Experiment gives undoped BaZr0.5Sn0.5O3 (alloy, Pm-3m) a band gap of 4.2 eV (UV-vis diffuse reflectance at room temperature).
Q: What does HSE06@PBE give for neutral antisite Sn on the Zr sublattice in Ba2ZrSnO6 (Fm-3m, cubic) (40-atom simulation cell)?
A: The theoretical largest spacing between adjacent energy levels near the Fermi level is 4.614 eV and the theoretical energy gap between occupied and unoccupied states is 4.614 eV.

Q: What does DFT-PBE give for Sc2PCl3 (P4/mmm)?
A: The G_H is 36.08 GPa, the isotropic Young's modulus in the Voigt–Reuss–Hill (VRH) scheme is 90.69 GPa, the elastic tensor component C11 is 138.3 GPa, the elastic tensor component C12 is 25.67 GPa, the elastic tensor component C13 is 11.49 GPa and the elastic tensor component C33 is 187.6 GPa.

Task: estimate the DFT-PBE result for the (010) face of TiGeSi (P21/c, monoclinic) (d_slab = 4.9 Å).
Answer: N(E) within ~0.2 eV of E_F 0.640 states/eV per atom

Task: estimate the DFT (LDA) result for Bi incorporated on the Si sublattice in chromium silicon telluride (R-3, rhombohedral) (1 out of 6) (remark: doubtful: the moment doesn't fit the electron count, so bands are partly filled on this k-mesh).
Answer: theoretical energy gap between occupied and unoccupied states 0.000 eV

Q: What does PBE+D3(BJ) give for Ga substituting for Si (site 2 of 2) in GeSi3O8 (C2) (1 in 6)?
A: The theoretical largest spacing between adjacent energy levels near the Fermi level is 4.633 eV and the theoretical energy gap between occupied and unoccupied states is 0.000 eV.

Q: What does DFT-PBEsol give for the (11-20) face of SnGe2SSe2 (P3m1, trigonal) (d_slab = 5.9 Å)?
A: The E_vac − E_VBM is 4.59 eV.

Q: What does PBE+D3(BJ) give for a nanosheet of cerium tritelluride (Cmcm, orthorhombic) (number of layers: 2)?
A: The energy of cleavage is 0.55 J/m².

Task: estimate the DFT-PBE result for the (0001) face of alpha-quartz germanium dioxide (P3221, trigonal) (d_slab = 7.6 Å).
Answer: conduction band minimum below the vacuum level 5.44 eV

Q: What does DFT-PBEsol give for a neutral Si vacancy (site 2 of 2) in HfZrSi2O8 (I-4m2, tetragonal) (48-atom simulation cell)?
A: The mean outward relaxation of the nearest neighbours around the defect is 0.062 Å and the maximum atomic displacement in the host lattice is 0.093 Å.

Experiment gives bulk ZnBi2O6 (P42/mnm) an optical gap of 1.53 eV (diffuse reflectance).
Q: What does WC give for the (001) face of ZnBi2O6 (P42/mnm, tetragonal) (d_slab = 5.0 Å)?
A: The theoretical minimum direct band gap is 0.607 eV.

Task: estimate the DFT-PBE result for the (11-20) face of Al4PBi2Sb (P3m1, trigonal) (d_slab = 10.8 Å).
Answer: conduction band minimum below the vacuum level 3.79 eV

Task: estimate the PET-OMAD-S (machine-learned potential) result for the (110) face of cubic boron phosphide (d_slab = 4.8 Å).
Answer: surface energy σ 2.23 J/m²

Task: estimate the DFT-PBEsol result for the (111) face of L12 TiPd3 (d_slab = 4.5 Å).
Answer: mean NN distance 2.519 Å, slab thickness between the outermost nuclei 2.281 Å and shortest interatomic distance d_min 2.519 Å

Task: estimate the PBE0@PBE result for a nanosheet of lead tetrafluoride (I4/mmm, tetragonal) (number of layers: 2) (remark: doubtful: the k-points may have missed a band edge, or a crossing of bands).
Answer: theoretical energy band gap 5.28 eV

Task: estimate the SevenNet-l3i5+D3(BJ) (machine-learned potential) result for Cs2CdS2O6 (R-3m).
Answer: formation energy per atom -1.61 eV per atom

Q: What does LDA (VWN) give for Hg incorporated on the Ga sublattice in hexagonal gallium(II) sulfide (x_Hg = 25%) (remark: doubtful)?
A: The cell spin magnetic moment is 0.199 μB and the maximum site-projected spin moment is 0.112 μB.

Task: estimate the DFT-HSE06 result for the (001) face of Li2HOI (Pnma, orthorhombic) (d_slab = 6.6 Å).
Answer: E_vac − E_VBM 6.73 eV

Task: estimate the DFT-PBEsol result for a neutral Hf vacancy in HfZrCN (P3m1, trigonal) (36-atom simulation cell).
Answer: N(E) within ~0.4 eV of E_F 0.324 states/eV per atom

Q: What does PBE+D3 give for the (11-20) surface of Ca2NF (R-3m) (5.3 Å film) (remark: doubtful: it includes the strain energy of another functional's geometry)?
A: The surface energy σ is 1.50 J/m².

Task: estimate the DFT-PBE result for a (101) film of TiO2 (about 10 Å thick).
Answer: E_vac − E_VBM 6.71 eV

Q: What does DFT-PBE give for As incorporated on the Ge sublattice in Ti3Co3Ge2Si (P-62m, hexagonal) (x_As = 16.7%) (remark: doubtful)?
A: The cell spin magnetic moment is 1.686 μB and the maximum site-projected spin moment is 0.186 μB.

Task: estimate the DFT-PBE result for the (100) surface of beta-Ga2O3 (C2/m) (12.1 Å film).
Answer: E_vac − E_VBM 7.02 eV

Task: estimate the DFT-HSE06 result for a nanosheet of Bi2Te2Se (R-3m, rhombohedral) (layer number N = 1).
Answer: conduction band minimum below the vacuum level 4.36 eV

Q: What does PBE+D3(BJ) give for a nanosheet of InGaSe2 (P3m1, trigonal) (number of layers: 3) (remark: doubtful)?
A: The E_vac − E_VBM is 5.30 eV.